Calculated properties

Q: What does DFT-PBEsol give for the Cd₃SSe₂(101̄0) surface (space group P6₃mc) (3.7 Å film)?
A: The theoretical Eg (direct) is 1.752 eV.

Q: What does HSEsol give for the (11-20) surface of LiLuTe2 (space group P-3m1) (6.3 Å film)?
A: The theoretical Eg (direct) is 2.111 eV.

Task: estimate the HSEsol result for the Al₄InPSb₄(100) surface (space group I4̄) (14.4 Å film).
Answer: theoretical Eg (direct) 0.994 eV

Q: What does r²SCAN+D4 give for the ZnCdSSe(100) surface (space group Pmn2₁) (4.0 Å film)?
A: The theoretical Eg (direct) is 2.949 eV.
In experiments on Cd0.5Zn0.5S0.5Se0.5 (wurtzite, P63mc), the band gap is 2.43 eV (film, 300 K, optical transmission).